Formula	Space group	System	Functional	Remark	Result	lab value
Mn2VS4	C2/m	-	SevenNet-l3i5 (machine-learned potential)	-	lowest zone-center optical phonon frequency (negative if imaginary) 100.0 1/cm	-
monoclinic Cu4 Ge1 Si7 Sr4	Cm	-	DFT-PBEsol	-	E_f -0.42 eV atom⁻¹	-
tetragonal Nb2 Ni4 Si8 Ti1 Zr1	I4mm	-	MS-PBEl	doubtful: it includes the strain energy of another functional's geometry	E_f -0.54 eV atom⁻¹	-
NiCu2O4	Fddd	Co substituting for Ni, 1 in 4	DFT (r2SCAN)	-	DOS within ~0.4 eV of E_F 0.296 states/eV per atom; spin polarization P close to the Fermi level -63.12 %; M_tot per cell 8.996 Bohr magnetons; largest atomic spin magnetic moment 2.758 Bohr magnetons	-
triclinic AgCN4H4	P-1	neutral H vacancy (site 3 of 4), 40-site supercell, all Δμ = 0 relative to the elemental phases	DFT (LDA)	doubtful: it includes the strain energy of another functional's geometry	E_form 2.32 eV	-
rhombohedral Al3 Pt4 Sc1	R-3m	(11-20) facet, t_film = 10.7 Å	hybrid DFT (HSE06)	doubtful: it includes the strain energy of another functional's geometry	surface energy γ 1.59 J/m2	-
monoclinic Ag2 Al3 Au1 La12 Zn6	C2/m	-	hybrid DFT (HSE06)	doubtful: it includes the strain energy of another functional's geometry	E_f -0.39 eV atom⁻¹	-
orthorhombic Br3 Cl3 Cs2 K1 Mo1	Fmm2	-	DFT-PBEsol	-	net spin moment 0.30 μB per atom	-
tetragonal Al1 Na1 Se2	I4/mcm	-	HISS	-	theoretical VBM–CBM gap 3.74 eV	-
hexagonal Co1 Ga3 Zr2	P63/mmc	-	MACE-MPA-0 (machine-learned potential)	-	B_0 153 GPa	-
tetragonal Nb1 Si1 Y1	I4/mmm	-	r2SCAN+SOC	-	DOS within ~0.2 eV of E_F 1.025 states/eV per atom	-
RbGeFBr2	P21/m	neutral Br vacancy, 40-atom cell	r2SCAN+D3(BJ)	-	M_tot per cell 1 Bohr magnetons	-
cubic Ba2 O6 Sn1 Zr1	Fm-3m	-	hybrid DFT (HSE06)	-	theoretical VBM–CBM gap 5.94 eV	BaZr0.5Sn0.5O3 (alloy, Pm-3m): band gap 4.2 eV (UV-vis diffuse reflectance at room temperature)
tetragonal Pd2 Si2 Sr1	I4/mmm	(100) facet, t_film = 4.3 Å	DFT (r2SCAN)	-	work function φ 3.52 eV	-
Hf4CoAg	P4/mmm	(110) surface, 6.7 Å film	DFT-PBEsol	-	work function φ 3.88 eV	-
Sc3ZnAl3Ge2	P31m	neutral Al interstitial, 27-atom cell, from the pure elements	r2SCAN+SOC	doubtful: it includes the strain energy of another functional's geometry	E_form 3.80 eV	-
Hf3 S2 Se6 Zr1	-	neutral Se vacancy (site 6 of 6) in a sheet, 36-site supercell, all Δμ = 0 relative to the elemental phases	DFT-PBEsol	doubtful	E_form 2.81 eV	-
orthorhombic Ir1 Ni1 Zr1	Imma	-	hybrid DFT (HSE06)	doubtful: it includes the strain energy of another functional's geometry	E_f -0.67 eV atom⁻¹	-
tetragonal Ca1 Ir2 Sn2	P4/nmm	neutral Ir vacancy (4-fold site), 30-site supercell, all Δμ = 0 relative to the elemental phases	r2SCAN+SOC	doubtful: it includes the strain energy of another functional's geometry	E_form 0.57 eV	-
trigonal Ag1 Co1	P-3m1	-	DFT (r2SCAN)	-	E_f 0.34 eV atom⁻¹	-
Au1 Ga1 Zr1	-	(110) film, thickness ≈ 13 Å, Tl substituted for the outermost Ga	BEEF-vdW	-	work function φ 4.54 eV	-
tetragonal Al2 Au1 Ca1 Pt1	P4/nmm	(100) facet, t_film = 4.3 Å	DFT-PBEsol	doubtful	DOS within ~0.2 eV of E_F 0.488 states/eV per atom	-
α-lead chloride	-	(001) facet, t_film = 10.0 Å	TASK	-	conduction band minimum below the vacuum level 3.26 eV	-
orthorhombic Cs1 Te1	Pbam	Bi on the Te site, 1/16 substitution	DFT (r2SCAN)	-	M_tot per cell 1 Bohr magnetons; largest atomic spin magnetic moment 0.297 Bohr magnetons	-
tetragonal Ga2 Ge1 Se1	I-42d	-	hybrid DFT (HSE06)	-	reciprocal of the direction-averaged inverse hole effective mass 0.149 m_e	-
cubic Al1 Mo1 Ni1 Ta1	F-43m	Re on the Mo site, with 25% rhenium	HISS	-	DOS within ~0.4 eV of E_F 0.218 states/eV per atom	-
hexagonal N2 W1 Zr1	P-6	-	HSE03	-	theoretical VBM–CBM gap 0.00 eV	-
orthorhombic As4 Co3 La2 Rh1	C222	Ru on the Co site (5-fold site), 1/9 substitution	DFT-PBEsol	-	lattice parameter a 5.926 angstrom; b lattice parameter 5.936 angstrom; unit cell dimension c 9.532 angstrom; average distance from the dopant site to its 5 nearest neighbors 2.437 angstrom; change in cell volume per atom 1.322 %	-
monoclinic Mo1 S4 Ti1	Cm	-	r2SCAN+D3(BJ)	-	lattice parameter a 12.10 angstrom; b lattice parameter 3.242 angstrom; unit cell dimension c 11.30 angstrom; density 4.128 g/cm³; nearest-neighbor distance averaged over all atoms 2.401 angstrom; angle between the a and c axes of the conventional cell 99.04 deg	-
tetragonal K1 Li2 Sb1 Se4	I-42m	Br on the Se site, 1/16 substitution	DFT (r2SCAN)	-	lattice parameter a 7.066 angstrom; unit cell dimension c 8.935 angstrom; average distance from the dopant site to its 3 nearest neighbors 2.770 angstrom; change in cell volume per atom 1.414 %	-
tetragonal Mo1 Rh3 Zn2	P4/mmm	(101) facet, t_film = 8.2 Å	hybrid DFT (HSE06)	-	theoretical VBM–CBM gap 0.00 eV	-
monoclinic Fe1 Se2 Tl1	C2/m	(100) facet, t_film = 5.1 Å	DFT-PBEsol	doubtful	surface energy γ 0.23 J/m2	-